First-principles data

DFT-PBEsol gives TiMn2In (P4/mmm) (lattice fixed to that of TiMn2Al) (remark: doubtful) a net magnetic moment μ of 0.7 μB per atom. DFT-PBEsol gives Co7Al (Fm-3m) (-0.8% biaxial strain in the (001) plane) a net magnetic moment μ of 1.2 μB per atom. DFT-PBEsol predicts that MnRhNiAl (Pmmm) has a net magnetic moment μ of 1.1 μB per atom. PBEsol+SOC predicts that CrFe2Ni5 (I4/mmm) (remark: doubtful) has a net magnetic moment μ of 0.6 μB per atom. DFT-r2SCAN predicts that Co5Ru4Ni (P3m1) has a net magnetic moment μ of 1.0 μB per atom. HISS predicts that Cr3Pt13 (Amm2) (remark: not the ground state) has a net magnetic moment μ of 0.8 μB per atom. DFT-PBEsol predicts that H2V2O5 (C2/m) (-1.2% biaxial strain in the (001) plane) has a net magnetic moment μ of 0.2 μB per atom. Experiment gives CoPd3 (alloy, Fm-3m) at ambient pressure a saturation moment per atom of 0.85 μB (magnetic induction). OFR2 predicts that CoPd3 (R-3m) (at a pressure of 15 GPa) has a net magnetic moment μ of 0.7 μB per atom. r2SCAN+SOC predicts that Mo2NiCo (P4/mmm) (lattice fixed to that of Mo2RhCo) has a net magnetic moment μ of 0.2 μB per atom. DFT-r2SCAN gives Pd6CoIn2 (C2/m) (on the lattice of Pd6AuIn2) a net magnetic moment μ of 0.2 μB per atom. DFT (LDA) gives Co5Al3 (P3m1) a net magnetic moment μ of 0.7 μB per atom. DFT-PBEsol predicts that Fe2NiB (I-4) (+1% uniaxial strain along [001], other dimensions held) has a net magnetic moment μ of 1.0 μB per atom. DFT-r2SCAN predicts that orthorhombic MnCoSi (Pnma) (+3% biaxial strain in the (001) plane, other dimensions held) has a net magnetic moment μ of 1.3 μB per atom. SCAN+rVV10 gives CoNi4Cu4In3 (P3m1) (at a pressure of 3 GPa) a net magnetic moment μ of 0.2 μB per atom. revTPSS gives IrCu (Pm-3m) a net magnetic moment μ of 0.4 μB per atom. rev-vdW-DF2+SOC gives Hf3VS8 (R-3m) (remark: doubtful) a net magnetic moment μ of 0.1 μB per atom. LDA (VWN) predicts that TiCoCu (I4mm) (at a pressure of 7.5 GPa) has a net magnetic moment μ of 0.0 μB per atom. DFT-PBEsol gives CoSn (Pm-3m) (lattice fixed to that of CoAl) (remark: doubtful) a net magnetic moment μ of 0.0 μB per atom. DFT-HSE06 predicts that MnCoAl (I4mm) (lattice fixed to that of MnCoGa) has a net magnetic moment μ of 1.7 μB per atom. DFT-PBEsol predicts that Co6PtNi (C2/m) (ε = +2.4% along [100], all other strain components zero) has a net magnetic moment μ of 1.4 μB per atom. AM05 predicts that Yb2NiPdSb2 (P-4m2) (lattice fixed to that of Yb2PdPtSb2) (remark: 4f moments left out) has a net magnetic moment μ of 0.0 μB per atom. BEEF-vdW gives Ti3VS3Se5 (P3m1) (+1.5% [1-100] uniaxial strain) a net magnetic moment μ of 0.1 μB per atom. HSE12s gives ZrFe6Ge4Si2 (P6/mmm) a net magnetic moment μ of 0.0 μB per atom. DFT-r2SCAN gives V2Mn3Al (P4/mmm) (remark: doubtful) a net magnetic moment μ of 0.7 μB per atom.